DFT results

* B1 common salt: r2SCAN+D3 (remark: without LO-TO splitting) highest-frequency Γ mode without LO–TO splitting 185 1/cm; vs observed: NaCl (Fm-3m): highest zone-centre phonon 164 cm⁻¹ (film, far-infrared transmission)
* strontiofluorite (strontium difluoride): r2SCAN+D4 (remark: without LO-TO splitting) highest-frequency Γ mode without LO–TO splitting 291 1/cm; vs observed: highest zone-centre phonon 383 cm⁻¹ (fluorite, 300 K)